DFT results

Crystal	Symmetry	Functional	Remark	Result	measured
P1 S1 Sb1	P1	HSE06 hybrid DFT	-	optical permittivity ε_opt 8.88; refractive index 2.98; linear birefringence 0.341; below-bandgap Fresnel reflectance 0.248; electronic polarizability 13.7 Å³ per formula unit	-
AgC12N2H8Cl	C2	HSE06 hybrid DFT	-	optical permittivity ε_opt 3.39; refractive index 1.84; linear birefringence 0.501; below-bandgap Fresnel reflectance 0.088; electronic polarizability 26.5 Å³ per formula unit	-
ZrW2O8	Pmn21	HSE06 hybrid DFT	-	optical permittivity ε_opt 3.14; refractive index 1.77; linear birefringence 0.032; below-bandgap Fresnel reflectance 0.077; electronic polarizability 19.8 Å³ per formula unit	-
Ba2 Mo3 O10	C2/m	r2SCAN+U and HSE06	-	optical permittivity ε_opt 5.70; ionic dielectric constant 35.0; refractive index 2.39; linear birefringence 0.360; below-bandgap Fresnel reflectance 0.168; electronic polarizability 29.7 Å³ per formula unit	-
As1 In3 Te4 Zn1	P1	HSE06 hybrid DFT	-	optical permittivity ε_opt 8.85; refractive index 2.98; linear birefringence 0.027; below-bandgap Fresnel reflectance 0.247; electronic polarizability 50.1 Å³ per formula unit	-
Bi1 Ga1 Pt2 Zr2	I-42d	HSE06 hybrid DFT	-	optical permittivity ε_opt 16.6; refractive index 4.07; linear birefringence 0.009; below-bandgap Fresnel reflectance 0.367; electronic polarizability 25.6 Å³ per formula unit	-
F5 Mn1	Pnma	r2SCAN+U+rVV10 and HSE06	has imaginary modes	optical permittivity ε_opt 2.79; refractive index 1.67; linear birefringence 0.121; below-bandgap Fresnel reflectance 0.063; electronic polarizability 6.92 Å³ per formula unit; frequency of the highest polar LO mode 803 cm⁻¹	-
S2 W1	P-6m2	HSE06 hybrid DFT	-	optical permittivity ε_opt 9.03; refractive index 3.01; linear birefringence 1.457; below-bandgap Fresnel reflectance 0.251; electronic polarizability 10.3 Å³ per formula unit	S2 W1 (3R, R3m): electronic permittivity 6.8 (along c, from reflectance at 0.83 um, at liquid-nitrogen temperature); S2 W1 (P63/mmc): refractive index 3.75 (at 1550 nm, in the basal plane, spectroscopic ellipsometry), size of the birefringence 1.31 (roughly, optically negative, for light of 1,550 nm, by spectroscopic ellipsometry, on exfoliated multilayer flakes)
Na2HPO3	P21/c	HSE06 hybrid DFT	-	optical permittivity ε_opt 2.29; refractive index 1.51; linear birefringence 0.003; below-bandgap Fresnel reflectance 0.042; electronic polarizability 5.99 Å³ per formula unit	-
As2 O6 Zn3	Pbam	HSE06 hybrid DFT	-	optical permittivity ε_opt 3.06; refractive index 1.75; linear birefringence 0.063; below-bandgap Fresnel reflectance 0.074; electronic polarizability 16.7 Å³ per formula unit	refractive index 1.79 (reinerite, at 589 nm, middle principal value)
Cr1 La1 O6 Ti1	P-31c	HSE06 hybrid DFT	-	optical permittivity ε_opt 5.64; refractive index 2.38; linear birefringence 0.367; below-bandgap Fresnel reflectance 0.166; electronic polarizability 16.5 Å³ per formula unit	-
monoclinic LaNbO4	-	HSE06 hybrid DFT	-	optical permittivity ε_opt 4.16; refractive index 2.04; linear birefringence 0.084; below-bandgap Fresnel reflectance 0.117; electronic polarizability 10.3 Å³ per formula unit	refractive index 2.077 (fergusonite, single crystal, least principal value)
Ca1 O4 Sr1 Ti1	I4mm	HSE06 hybrid DFT	-	optical permittivity ε_opt 4.23; refractive index 2.06; linear birefringence 0.018; below-bandgap Fresnel reflectance 0.120; electronic polarizability 11.3 Å³ per formula unit	-
beta-SrCN2	-	r2SCAN meta-GGA	-	optical permittivity ε_opt 3.02; ionic dielectric constant 4.28; refractive index 1.74; linear birefringence 0.409; below-bandgap Fresnel reflectance 0.072; electronic polarizability 6.60 Å³ per formula unit	-
Ba2 Lu2 O5	Ima2	HSE06 hybrid DFT	-	optical permittivity ε_opt 3.55; refractive index 1.88; linear birefringence 0.007; below-bandgap Fresnel reflectance 0.094; electronic polarizability 17.6 Å³ per formula unit	-
Ag4 F7 In1	P-1	HSE06 hybrid DFT	-	optical permittivity ε_opt 3.06; refractive index 1.75; linear birefringence 0.067; below-bandgap Fresnel reflectance 0.074; electronic polarizability 16.8 Å³ per formula unit	-
Mg1 O6 Sr2 Te1	C2/m	HSE06 hybrid DFT	-	optical permittivity ε_opt 3.35; refractive index 1.83; linear birefringence 0.007; below-bandgap Fresnel reflectance 0.086; electronic polarizability 13.0 Å³ per formula unit	-
O5 V2	C2/m	HSE06 hybrid DFT	-	optical permittivity ε_opt 4.55; refractive index 2.13; linear birefringence 0.408; below-bandgap Fresnel reflectance 0.131; electronic polarizability 11.6 Å³ per formula unit	O5 V2 (Pmmn): electronic permittivity 4, refractive index 2.42
C14H24Cl12MnN8Nb6	Fm-3m	r2SCAN+rVV10 and HSE06	-	optical permittivity ε_opt 3.34; ionic dielectric constant 1.23; refractive index 1.83; linear birefringence 0.000; below-bandgap Fresnel reflectance 0.086; electronic polarizability 94.9 Å³ per formula unit	-
Bi3SbTe6	R-3m	r2SCAN and r2SCAN+rVV10	-	optical permittivity ε_opt 26.6; ionic dielectric constant 62.0; refractive index 5.16; linear birefringence 1.107; below-bandgap Fresnel reflectance 0.456; electronic polarizability 73.8 Å³ per formula unit	-
LiErP4O12	C2/c	HSE06 hybrid DFT	-	optical permittivity ε_opt 2.55; refractive index 1.60; linear birefringence 0.021; below-bandgap Fresnel reflectance 0.053; electronic polarizability 17.7 Å³ per formula unit	-
CuAu2PS4	P1	r2SCAN meta-GGA	-	optical permittivity ε_opt 8.22; ionic dielectric constant 1.84; refractive index 2.87; linear birefringence 0.241; below-bandgap Fresnel reflectance 0.233; electronic polarizability 27.6 Å³ per formula unit	-
Ag1 F5 Sr1	C2/c	HSE06 hybrid DFT	-	optical permittivity ε_opt 3.42; refractive index 1.85; linear birefringence 0.465; below-bandgap Fresnel reflectance 0.089; electronic polarizability 13.0 Å³ per formula unit	-
sarcopside-type Mg3(PO4)2	-	r2SCAN meta-GGA	-	optical permittivity ε_opt 2.54; ionic dielectric constant 3.39; refractive index 1.59; linear birefringence 0.035; below-bandgap Fresnel reflectance 0.052; electronic polarizability 11.5 Å³ per formula unit	refractive index 1.544 (farringtonite, at 589 nm, middle principal value)
Ga2S3	Imm2	HSE06 hybrid DFT	-	optical permittivity ε_opt 5.25; refractive index 2.29; linear birefringence 0.051; below-bandgap Fresnel reflectance 0.154; electronic polarizability 15.4 Å³ per formula unit	Ga2S3 (β, monoclinic, Cc): size of the birefringence 0.0239 (single crystal); Ga2S3 (γ, F-43m): electronic permittivity 5.8 (298 K, infrared reflectivity)
O3 Sn1 Zn1	R-3c	HSE06 hybrid DFT	-	optical permittivity ε_opt 4.02; refractive index 2.01; linear birefringence 0.045; below-bandgap Fresnel reflectance 0.112; electronic polarizability 6.84 Å³ per formula unit	-
F6 K1 Rb2 Rh1	Fm-3m	r2SCAN meta-GGA	has imaginary modes	optical permittivity ε_opt 2.25; refractive index 1.50; linear birefringence 0.000; below-bandgap Fresnel reflectance 0.040; electronic polarizability 12.4 Å³ per formula unit; frequency of the highest polar LO mode 579 cm⁻¹	-
Ba1 C2 O6 Sr1	C2/c	r2SCAN meta-GGA	-	optical permittivity ε_opt 2.64; ionic dielectric constant 4.77; refractive index 1.62; linear birefringence 0.163; below-bandgap Fresnel reflectance 0.056; electronic polarizability 12.3 Å³ per formula unit	-
GeO	Imm2	r2SCAN and r2SCAN+rVV10	-	optical permittivity ε_opt 3.91; ionic dielectric constant 3.20; refractive index 1.98; linear birefringence 0.463; below-bandgap Fresnel reflectance 0.108; electronic polarizability 4.66 Å³ per formula unit	GeO (amorphous): refractive index 1.78
Mn1 P2 S6	C2	r2SCAN+rVV10 and HSE06	-	optical permittivity ε_opt 8.61; ionic dielectric constant 2.01; refractive index 2.93; linear birefringence 0.919; below-bandgap Fresnel reflectance 0.242; electronic polarizability 32.2 Å³ per formula unit	-
La1 Mg1 O6 Sr1 Ta1	Pc	r2SCAN meta-GGA	-	optical permittivity ε_opt 4.17; ionic dielectric constant 20.3; refractive index 2.04; linear birefringence 0.025; below-bandgap Fresnel reflectance 0.117; electronic polarizability 15.6 Å³ per formula unit	-
B2 In1 Mn1 O6	P-1	HSE06 hybrid DFT	-	optical permittivity ε_opt 3.77; refractive index 1.94; linear birefringence 0.230; below-bandgap Fresnel reflectance 0.103; electronic polarizability 11.2 Å³ per formula unit	-